Calculated properties

HSE06 hybrid DFT gives bismuth vanadate in No. 5 a V/N of 16.6 A^3/atom. Experiment gives BiVO4 (Pbcn) a volume of 13.44 Å³/atom (diffraction).
vdW-DF2 gives Nb3TiC2Ge2 in No. 156 a V/N of 15.2 A^3/atom.